Calculated properties

[r2SCAN] cubic GeI3Rb: atomic volume = 41.2 Å³/atom; vs lab value: volume 43.07 Å³/atom (diffraction)
[r2SCAN] BLi2Pd6 in P4/mmm, tetragonal: magnetic moment = 0.00 μB per atom
[r2SCAN] C15 Ni2Sc: bulk modulus B = 156 GPa
[r2SCAN+rVV10] MgHgCd2Se4 in I-42m, (101) surface: E_surf = 0.60 J/m²
[r2SCAN] S6Sn5 in P-1, triclinic, (10-1) surface: E_surf = 0.17 J/m²
[r2SCAN] Ge3V2Zr3 in P63/mcm, hexagonal: magnetization μ_0M (r2SCAN) = 0.00 T
[diffusion Monte Carlo on cohesion (with LDA's fixed nodes)] CaN2Zr in R-3m, rhombohedral: DMC atomization energy per atom = 6.16 eV atom⁻¹
[r2SCAN+rVV10, harmonic] half-Heusler PtSbSc: minimum optical phonon frequency at q = 0 (r2SCAN, imaginary given as negative) = 157 cm^-1, highest Γ-point phonon frequency without LO-TO splitting (r2SCAN) = 233 cm^-1, lowest r2SCAN vibrational frequency among modes that double the unit cell (negative for an imaginary mode) = 75 cm^-1, softest unstable phonon frequency calculated with the r2SCAN functional (negative, or 0 if there is none) = 0 cm^-1, maximum phonon energy ħω_max (r²SCAN) = 271 cm^-1, centre of gravity of the r²SCAN vibrational density of states = 162 cm^-1